r²SCAN gives AgZn$_{2}$AlO$_{4}$ [I$\bar{4}$2m] a lattice thermal conductivity along the most conductive direction at 300 K (BTE, r2SCAN) of 4.56 W/(m·K).
r²SCAN+rVV10 gives Se5S [P2/c] (temperature: 300) a lattice thermal conductivity along the most conductive direction at 300 K (BTE, r2SCAN) of 1.69 W/(m·K), a lattice contribution to the thermal conductivity at 300 K (directional average, single isotope per element, r2SCAN + BTE) of 0.86 W/(m·K), a four-phonon contribution to the total scattering rate of heat-carrying phonons at 300 K (BTE, r2SCAN) of 22.0 %, a cutoff MFP giving half of the total lattice thermal conductivity at 300 K by the BTE with the r2SCAN meta-GGA of 3.4 nm, a κ$_{lat}$ along the a axis at 300 K from the phonon Boltzmann equation in r2SCAN of 1.69 W/(m·K) and a b-axis lattice thermal conductivity at 300 K from the Boltzmann transport equation with r2SCAN of 0.51 W/(m·K).
r²SCAN gives NaCaI$_{3}$ [R$\bar{3}$] a lattice thermal conductivity along the most conductive direction at 300 K (BTE, r2SCAN) of 0.58 W/(m·K).
r²SCAN gives ScAlTeO$_{6}$ [P312] (temperature: 300) a lattice thermal conductivity along the most conductive direction at 300 K (BTE, r2SCAN) of 15.56 W/(m·K), a lattice contribution to the thermal conductivity at 300 K (directional average, single isotope per element, r2SCAN + BTE) of 14.55 W/(m·K), a four-phonon contribution to the total scattering rate of heat-carrying phonons at 300 K (BTE, r2SCAN) of 2.1 %, a cutoff MFP giving half of the total lattice thermal conductivity at 300 K by the BTE with the r2SCAN meta-GGA of 51.1 nm, a κ$_{lat}$ along the a axis at 300 K from the phonon Boltzmann equation in r2SCAN of 15.56 W/(m·K) and a b-axis lattice thermal conductivity at 300 K from the Boltzmann transport equation with r2SCAN of 15.56 W/(m·K).
r²SCAN+rVV10 gives MgGa$_{2}$GeN$_{4}$ [Pmn2$_{1}$] (temperature: 300) a lattice thermal conductivity along the most conductive direction at 300 K (BTE, r2SCAN) of 98.47 W/(m·K), a lattice contribution to the thermal conductivity at 300 K (directional average, single isotope per element, r2SCAN + BTE) of 102.01 W/(m·K), a four-phonon contribution to the total scattering rate of heat-carrying phonons at 300 K (BTE, r2SCAN) of 2.7 %, a cutoff MFP giving half of the total lattice thermal conductivity at 300 K by the BTE with the r2SCAN meta-GGA of 459.0 nm, a κ$_{lat}$ along the a axis at 300 K from the phonon Boltzmann equation in r2SCAN of 93.91 W/(m·K) and a b-axis lattice thermal conductivity at 300 K from the Boltzmann transport equation with r2SCAN of 90.97 W/(m·K).
r²SCAN+rVV10 gives chalcopyrite CdSnP2 [I-42d] (temperature: 300) a lattice thermal conductivity along the most conductive direction at 300 K (BTE, r2SCAN) of 16.64 W/(m·K), a lattice contribution to the thermal conductivity at 300 K (directional average, single isotope per element, r2SCAN + BTE) of 17.34 W/(m·K), a four-phonon contribution to the total scattering rate of heat-carrying phonons at 300 K (BTE, r2SCAN) of 18.6 %, a cutoff MFP giving half of the total lattice thermal conductivity at 300 K by the BTE with the r2SCAN meta-GGA of 297.5 nm, a κ$_{lat}$ along the a axis at 300 K from the phonon Boltzmann equation in r2SCAN of 16.57 W/(m·K) and a b-axis lattice thermal conductivity at 300 K from the Boltzmann transport equation with r2SCAN of 16.57 W/(m·K). In experiments on it, the thermal conductivity is 14 W/(m K) (chalcopyrite, 300 K).
r²SCAN gives Cu$_{2}$ZnSiTeS$_{3}$ [Cm] a lattice thermal conductivity along the most conductive direction at 300 K (BTE, r2SCAN) of 6.50 W/(m·K).
r²SCAN gives B3 magnesium selenide (temperature: 300) a lattice thermal conductivity along the most conductive direction at 300 K (BTE, r2SCAN) of 26.85 W/(m·K), a lattice contribution to the thermal conductivity at 300 K (directional average, single isotope per element, r2SCAN + BTE) of 29.80 W/(m·K), a four-phonon contribution to the total scattering rate of heat-carrying phonons at 300 K (BTE, r2SCAN) of 15.9 %, a cutoff MFP giving half of the total lattice thermal conductivity at 300 K by the BTE with the r2SCAN meta-GGA of 88.6 nm, a κ$_{lat}$ along the a axis at 300 K from the phonon Boltzmann equation in r2SCAN of 26.85 W/(m·K) and a b-axis lattice thermal conductivity at 300 K from the Boltzmann transport equation with r2SCAN of 26.85 W/(m·K).
r²SCAN gives magnesium cobaltite [Pnma] a lattice thermal conductivity along the most conductive direction at 300 K (BTE, r2SCAN) of 26.30 W/(m·K) and a r2SCAN-calculated κ$_{ph}$/CLTE at T = 300 K of 2.00 MW/m.
r²SCAN gives TiGe7O16 [P-4] a lattice thermal conductivity along the most conductive direction at 300 K (BTE, r2SCAN) of 7.28 W/(m·K).
r²SCAN+rVV10 gives AuAlSnTe4 [C2] a lattice thermal conductivity along the most conductive direction at 300 K (BTE, r2SCAN) of 1.92 W/(m·K).
r²SCAN+rVV10 predicts that ordered In$_{0.5}$Al$_{0.5}$Sb [R3m] (temperature: 300) has a lattice thermal conductivity along the most conductive direction at 300 K (BTE, r2SCAN) of 17.93 W/(m·K), a lattice contribution to the thermal conductivity at 300 K (directional average, single isotope per element, r2SCAN + BTE) of 16.54 W/(m·K), a four-phonon contribution to the total scattering rate of heat-carrying phonons at 300 K (BTE, r2SCAN) of 19.5 %, a cutoff MFP giving half of the total lattice thermal conductivity at 300 K by the BTE with the r2SCAN meta-GGA of 129.9 nm, a κ$_{lat}$ along the a axis at 300 K from the phonon Boltzmann equation in r2SCAN of 17.93 W/(m·K) and a b-axis lattice thermal conductivity at 300 K from the Boltzmann transport equation with r2SCAN of 17.93 W/(m·K).
r²SCAN predicts that RuBeGe [I4mm] (temperature: 300) (remark: without scattering by electrons) has a lattice thermal conductivity along the most conductive direction at 300 K (BTE, r2SCAN) of 23.33 W/(m·K), a lattice contribution to the thermal conductivity at 300 K (directional average, single isotope per element, r2SCAN + BTE) of 26.18 W/(m·K), a κ$_{lat}$ along the a axis at 300 K from the phonon Boltzmann equation in r2SCAN of 23.33 W/(m·K), a b-axis lattice thermal conductivity at 300 K from the Boltzmann transport equation with r2SCAN of 23.33 W/(m·K) and a c-axis lattice thermal conductivity at 300 K from the Boltzmann transport equation with r2SCAN of 20.91 W/(m·K).
r²SCAN+rVV10 gives PbSn$_{2}$GeTe$_{4}$ [Pm] a lattice thermal conductivity along the most conductive direction at 300 K (BTE, r2SCAN) of 1.61 W/(m·K).
r²SCAN+rVV10 predicts that ordered Cd$_{0.75}$Zn$_{0.25}$Se [P$\bar{4}$3m] has a lattice thermal conductivity along the most conductive direction at 300 K (BTE, r2SCAN) of 4.99 W/(m·K).
r²SCAN gives barium tungstate [P2$_{1}$/c] (temperature: 300) a lattice thermal conductivity along the most conductive direction at 300 K (BTE, r2SCAN) of 1.45 W/(m·K), a lattice contribution to the thermal conductivity at 300 K (directional average, single isotope per element, r2SCAN + BTE) of 1.13 W/(m·K), a four-phonon contribution to the total scattering rate of heat-carrying phonons at 300 K (BTE, r2SCAN) of 12.8 %, a cutoff MFP giving half of the total lattice thermal conductivity at 300 K by the BTE with the r2SCAN meta-GGA of 7.6 nm, a κ$_{lat}$ along the a axis at 300 K from the phonon Boltzmann equation in r2SCAN of 0.71 W/(m·K) and a b-axis lattice thermal conductivity at 300 K from the Boltzmann transport equation with r2SCAN of 1.45 W/(m·K). In the lab, BaWO4 (I41/a) shows a thermal conductivity of 2.32 W/(m K) (in the basal plane, at 323 K, by the laser flash method, on a single crystal).
r²SCAN predicts that ordered Ga$_{1.25}$Al$_{0.75}$O$_{3}$ [Cm] (temperature: 300) has a lattice thermal conductivity along the most conductive direction at 300 K (BTE, r2SCAN) of 27.36 W/(m·K), a lattice contribution to the thermal conductivity at 300 K (directional average, single isotope per element, r2SCAN + BTE) of 18.82 W/(m·K), a four-phonon contribution to the total scattering rate of heat-carrying phonons at 300 K (BTE, r2SCAN) of 3.3 %, a cutoff MFP giving half of the total lattice thermal conductivity at 300 K by the BTE with the r2SCAN meta-GGA of 75.9 nm, a κ$_{lat}$ along the a axis at 300 K from the phonon Boltzmann equation in r2SCAN of 13.28 W/(m·K) and a b-axis lattice thermal conductivity at 300 K from the Boltzmann transport equation with r2SCAN of 27.36 W/(m·K).
r²SCAN gives Cs$_{6}$Rb$_{2}$HfSnO$_{8}$ [P2$_{1}$] (temperature: 300) a lattice thermal conductivity along the most conductive direction at 300 K (BTE, r2SCAN) of 0.58 W/(m·K), a lattice contribution to the thermal conductivity at 300 K (directional average, single isotope per element, r2SCAN + BTE) of 0.54 W/(m·K), a four-phonon contribution to the total scattering rate of heat-carrying phonons at 300 K (BTE, r2SCAN) of 19.0 %, a cutoff MFP giving half of the total lattice thermal conductivity at 300 K by the BTE with the r2SCAN meta-GGA of 10.8 nm, a κ$_{lat}$ along the a axis at 300 K from the phonon Boltzmann equation in r2SCAN of 0.53 W/(m·K) and a b-axis lattice thermal conductivity at 300 K from the Boltzmann transport equation with r2SCAN of 0.52 W/(m·K).
r²SCAN predicts that CeBi₆O₁₂ [#1] (temperature: 300) has a lattice thermal conductivity along the most conductive direction at 300 K (BTE, r2SCAN) of 1.90 W/(m·K), a lattice contribution to the thermal conductivity at 300 K (directional average, single isotope per element, r2SCAN + BTE) of 1.64 W/(m·K), a four-phonon contribution to the total scattering rate of heat-carrying phonons at 300 K (BTE, r2SCAN) of 12.1 %, a cutoff MFP giving half of the total lattice thermal conductivity at 300 K by the BTE with the r2SCAN meta-GGA of 23.0 nm, a κ$_{lat}$ along the a axis at 300 K from the phonon Boltzmann equation in r2SCAN of 1.56 W/(m·K) and a b-axis lattice thermal conductivity at 300 K from the Boltzmann transport equation with r2SCAN of 1.56 W/(m·K).
r²SCAN predicts that ZrSn2O6 [Pmn21] has a lattice thermal conductivity along the most conductive direction at 300 K (BTE, r2SCAN) of 33.76 W/(m·K).
r²SCAN+rVV10 predicts that HgAsP [C222$_{1}$] (temperature: 300) has a lattice thermal conductivity along the most conductive direction at 300 K (BTE, r2SCAN) of 1.49 W/(m·K), a lattice contribution to the thermal conductivity at 300 K (directional average, single isotope per element, r2SCAN + BTE) of 1.32 W/(m·K), a four-phonon contribution to the total scattering rate of heat-carrying phonons at 300 K (BTE, r2SCAN) of 19.4 %, a cutoff MFP giving half of the total lattice thermal conductivity at 300 K by the BTE with the r2SCAN meta-GGA of 25.5 nm, a κ$_{lat}$ along the a axis at 300 K from the phonon Boltzmann equation in r2SCAN of 1.26 W/(m·K) and a b-axis lattice thermal conductivity at 300 K from the Boltzmann transport equation with r2SCAN of 1.20 W/(m·K).
r²SCAN gives SmS2 [C2/m] (temperature: 300) a lattice thermal conductivity along the most conductive direction at 300 K (BTE, r2SCAN) of 8.41 W/(m·K), a lattice contribution to the thermal conductivity at 300 K (directional average, single isotope per element, r2SCAN + BTE) of 7.52 W/(m·K), a four-phonon contribution to the total scattering rate of heat-carrying phonons at 300 K (BTE, r2SCAN) of 4.3 %, a cutoff MFP giving half of the total lattice thermal conductivity at 300 K by the BTE with the r2SCAN meta-GGA of 51.7 nm, a κ$_{lat}$ along the a axis at 300 K from the phonon Boltzmann equation in r2SCAN of 8.39 W/(m·K) and a b-axis lattice thermal conductivity at 300 K from the Boltzmann transport equation with r2SCAN of 6.76 W/(m·K).
r²SCAN predicts that Mg$_{2}$Si$_{2}$C$_{2}$O$_{3}$ [P$\bar{3}$m1] (temperature: 300, grain: 20) has a lattice thermal conductivity along the most conductive direction at 300 K (BTE, r2SCAN) of 48.55 W/(m·K), a lattice contribution to the thermal conductivity at 300 K (directional average, single isotope per element, r2SCAN + BTE) of 46.44 W/(m·K), a four-phonon contribution to the total scattering rate of heat-carrying phonons at 300 K (BTE, r2SCAN) of 10.0 %, a cutoff MFP giving half of the total lattice thermal conductivity at 300 K by the BTE with the r2SCAN meta-GGA of 32.2 nm, a κ$_{lat}$ along the a axis at 300 K from the phonon Boltzmann equation in r2SCAN of 48.55 W/(m·K) and a b-axis lattice thermal conductivity at 300 K from the Boltzmann transport equation with r2SCAN of 48.55 W/(m·K).
r²SCAN+rVV10 gives Cs$_{2}$InSb$_{2}$ [Pnma] (temperature: 300) a lattice thermal conductivity along the most conductive direction at 300 K (BTE, r2SCAN) of 0.31 W/(m·K), a lattice contribution to the thermal conductivity at 300 K (directional average, single isotope per element, r2SCAN + BTE) of 0.29 W/(m·K), a four-phonon contribution to the total scattering rate of heat-carrying phonons at 300 K (BTE, r2SCAN) of 13.4 %, a cutoff MFP giving half of the total lattice thermal conductivity at 300 K by the BTE with the r2SCAN meta-GGA of 11.9 nm, a κ$_{lat}$ along the a axis at 300 K from the phonon Boltzmann equation in r2SCAN of 0.30 W/(m·K) and a b-axis lattice thermal conductivity at 300 K from the Boltzmann transport equation with r2SCAN of 0.31 W/(m·K).